{"compound": "cubic ordered Zn0.75Cd0.25S", "space_group": "No. 215", "method": "B3LYP", "calculated energy gap [eV]": 3.42, "lab value": "Zn0.75Cd0.25S (alloy, P63mc): band gap 3.2 eV (film, optical absorption)"}